Calculated properties

Crystal	Symmetry	System	Theory	Remark	Magnetic moment per atom [μB per atom]	experiment
tetragonal MnFePt4Ga2	P4/mmm, No. 123	-	DFT (PBEsol)	-	0.92	-
orthorhombic TaRhCoPt	Pmmm, No. 47	uniaxially strained by -1% along [001]	r²SCAN-L	-	0.21	-
tetragonal CrRePt6	P4/mmm, No. 123	-	LDA (VWN)	-	0.50	-
tetragonal Mn6ZnSiN2	P4/mmm, No. 123	-	DFT (PBEsol)	-	0.66	-
Heusler MnCo2Ge	-	(001) biaxial strain, ε = +1.5%	MS-PBEl	-	1.25	unstrained MnCo2Ge (Fm-3m): saturation moment per atom = 1.245 μB (5 K, SQUID magnetometry)
trigonal Co2NiAg3	P3m1, No. 156	(0001) biaxial strain, ε = +1%	r2SCAN meta-GGA	-	0.75	-
monoclinic MnBPb	P2_1/m, No. 11	moments alternating up-down-up-down	DFT (PBEsol)	-	0.00	-
BaFeS2O8	P-3m1	-	vdW-DF	-	0.33	-
TaW2Co	Fm-3m	-	PBEsol+SOC	not the ground state	0.37	-
FeCo3Si2	Cm	Cm order with 53% unlike pairs	HSE06 hybrid DFT	-	1.11	-
trigonal FeCo2Pd	P3m1, No. 156	-	rMS-RPBEl	-	1.65	-
Co5PtCu	I4mm	-	HSE12	doubtful: the cells may be in different spin or electronic states, so their differences needn't come from the stated change	1.47	-
tetragonal YFeCd5	P4/mmm, No. 123	(110) biaxial strain, ε = -0.8%	r2SCAN meta-GGA	not the ground state	0.00	-
rhombohedral BiFeO3	R3c, No. 161	-	PBEsol+SOC	not the ground state	0.63	BiFeO3 (perovskite): saturation moment per atom = 0.01 μB (in a saturating field, 5 K, weak ferromagnetism of canted antiferromagnet, epitaxial film, SQUID magnetometry)
tetragonal Fe3Ir	P4/mmm, No. 123	(001) biaxial strain, ε = +1.2%	DFT-LDA	-	2.11	-
RuCoCuAl	P4mm	+3% shear strain between [001] and [110]	DFT-LDA	-	0.36	-
orthorhombic MnGaAl3	Imma, No. 74	(001) biaxial strain, ε = +0.75%	optPBE-vdW	-	0.11	-
monoclinic RbCaVI2Cl4	C2, No. 5	ferromagnetic (010) planes stacked antiferromagnetically	WC	-	0.00	-
tetragonal Sr2Cr3As2O2	I4/mmm, No. 139	ferromagnetic (100) planes stacked antiferromagnetically	r2SCAN meta-GGA	-	0.00	-
tetragonal Ba2RuZnO6	I4/mmm, No. 139	at the lattice parameters of Sr2RuZnO6	HSE06 hybrid DFT	-	0.20	-
trigonal Mn2MoS4Se2	P3m1, No. 156	-	vdW-DF-cx	-	0.24	-
orthorhombic Mn3Co2Ni7	Pmmm, No. 47	uniaxial strain ∥ [100]: -2.25%, transverse dimensions constant	DFT (PBEsol)	-	1.08	-
tetragonal Co3Pt	I4/mmm, No. 139	-	optB86b-vdW	-	1.36	-
tetragonal Pd4CoNiIn6	I4/mmm, No. 139	-	r²SCAN+rVV10	-	0.13	-